DFT results

Q: What does MS2 give for tetragonal Ba1 Bi2 Mg2 in I4/mmm, tetragonal?
A: The average volume per atom is 31.9 Å³/atom.
Experiment gives Ba1 Bi2 Mg2 (P-3m1) a volume of 33.63 Å³/atom (diffraction).

Task: estimate the DFT-LDA result for monoclinic Al2 Ga2 P3 Sb1 in C2, monoclinic (at 6 GPa).
Answer: average volume per atom 20.3 Å³/atom

Task: estimate the r2SCAN+D3(BJ) result for monoclinic S2 Sc3 Se2 in C2/m, monoclinic.
Answer: enthalpy of formation -2.18 eV/atom

Q: What does DFT (PBEsol) give for PtNi3O6 in R3?
A: The enthalpy of formation is -0.73 eV/atom.

Q: What does B3LYP+SOC give for hexagonal Al1 H1 P1 Rb1 in P63mc, hexagonal (remark: without LO-TO splitting)?
A: The top zone-centre optical mode is 1680 cm-1.

Task: estimate the rMS-RPBEl result for cubic Co2 Ru1 Sn1 in Fm-3m, cubic.
Answer: average volume per atom 13.9 Å³/atom

Q: What does r2SCAN meta-GGA give for orthorhombic H1 Rb1 S1 in Cmcm, orthorhombic (-1% biaxial strain in the (001) plane)?
A: The cell length a is 4.913 angstrom, the lattice constant b is 7.134 angstrom, the lattice constant c is 8.779 angstrom, the mass density is 2.559 g/cm3, the average nearest-neighbor distance is 2.003 angstrom and the min. S–1NN distance is 1.347 angstrom.

Q: What does r2SCAN meta-GGA give for Ca2Bi2O7 in C2/m (remark: doubtful: two programs disagree under PBEsol)?
A: The cell length a is 7.093 angstrom.

Task: estimate the r2SCAN meta-GGA result for monoclinic Ca2 Ga1 Li3 in Cm, monoclinic (on the lattice of Ca2Au3Ga).
Answer: average nearest-neighbor distance 2.748 angstrom and mean distance between the Li site and its first-shell neighbors 3.043 angstrom

Task: estimate the DFT (PBEsol) result for tetragonal Be1 Hg1 Te4 Zn2 in P-42m, tetragonal.
Answer: mh* (harmonic average over directions) 0.166 m₀, shear modulus (VRH average) 23.08 GPa, aggregate Young's modulus Y (VRH) 60.05 GPa, C11 70.89 GPa and C12 40.50 GPa

Task: estimate the PET-OMAD-S (machine-learned potential) result for rhombohedral Ba1 O2 Zn1 in R-3m, rhombohedral (at 2 GPa).
Answer: isotropic average of the lattice thermal conductivity tensor at room temperature 7.077 W/mK, κ_lat ⊥ c at room temperature 6.555 W/mK, c-axis component of the lattice thermal conductivity tensor at room temperature 8.122 W/mK and isotropic average of the lattice thermal conductivity tensor at room temperature in the absence of isotopic disorder 7.127 W/mK

Task: estimate the HSE06 hybrid DFT result for Ba2CdWO6 in I4/m (at 6 GPa).
Answer: calculated VBM–CBM gap 4.59 eV

Q: What does PET-OMat-S (machine-learned potential) give for BP in P63/mmc?
A: The energy relative to zinc blende is 1236 meV atom⁻¹.

Task: estimate the SevenNet-l3i5 (machine-learned potential) result for tetragonal Er1 Fe2 Si2 in I4/mmm, tetragonal (-2% biaxial strain in the (001) plane).
Answer: average volume per atom 14.5 Å³/atom

Q: What does PBEsol+D3(BJ) give for tetragonal Cu1 Ga1 Hg2 Se4 in I-42m, tetragonal?
A: The calculated VBM–CBM gap is 0.00 eV.

Task: estimate the DFT (PBEsol) result for tetragonal Co1 Fe2 Ni1 Pd2 in P4mm, tetragonal (remark: without LO-TO splitting).
Answer: top zone-centre optical mode 262 cm-1

Task: estimate the rVV10 result for BaPbI in R-3m (+2% uniaxial strain along [11-20]) (remark: without LO-TO splitting).
Answer: top zone-centre optical mode 112 cm-1

Task: estimate the rSCAN result for orthorhombic Hg1 Pb2 S4 Sn1 in Pmm2, orthorhombic.
Answer: electronic DOS in a window of about ±0.4 eV centered on the Fermi energy 0.131 states/eV per atom

Q: What does r2SCAN meta-GGA give for cubic Ru1 W3 in Pm-3m, cubic?
A: The average volume per atom is 15.4 Å³/atom.

Task: estimate the SCAN result for trigonal In3 Rh2 in P-3m1, trigonal (-1.6% uniaxial strain along [0001]).
Answer: electronic DOS in a window of about ±0.2 eV centered on the Fermi energy 0.633 states/eV per atom

Task: estimate the r2SCAN+D3(BJ)-ATM result for Ge3Ga3Sb3Se2S in P31m.
Answer: mh* (harmonic average over directions) 0.315 m₀, maximum phonon frequency at Γ (simulation cell) 299.2 cm-1 and mixing enthalpy with respect to P3m1 GeGaSbSe and P3m1 GeGaSbS -1.555 meV atom⁻¹

Task: estimate the DFT (PBEsol) result for rhombohedral Cs2 Ge1 H6 O6 in R-3, rhombohedral.
Answer: enthalpy of formation -1.38 eV/atom

Q: What does rVV10 give for rhombohedral C in R-3m, rhombohedral (+1.2% shear strain between [1-100] and [0001]) (remark: doubtful: the k-mesh, or the interpolation on it, may be too coarse; without LO-TO splitting)?
A: The top zone-centre optical mode is 1564 cm-1.
Experimentally, unstrained C (diamond, Fd-3m) has a highest zone-centre phonon of 1332.3 cm⁻¹ (triply degenerate, only first-order mode, Raman).

Q: What does DFT (PBEsol) give for LuScCu2O2S2 in P4mm?
A: The static εr is 31.6.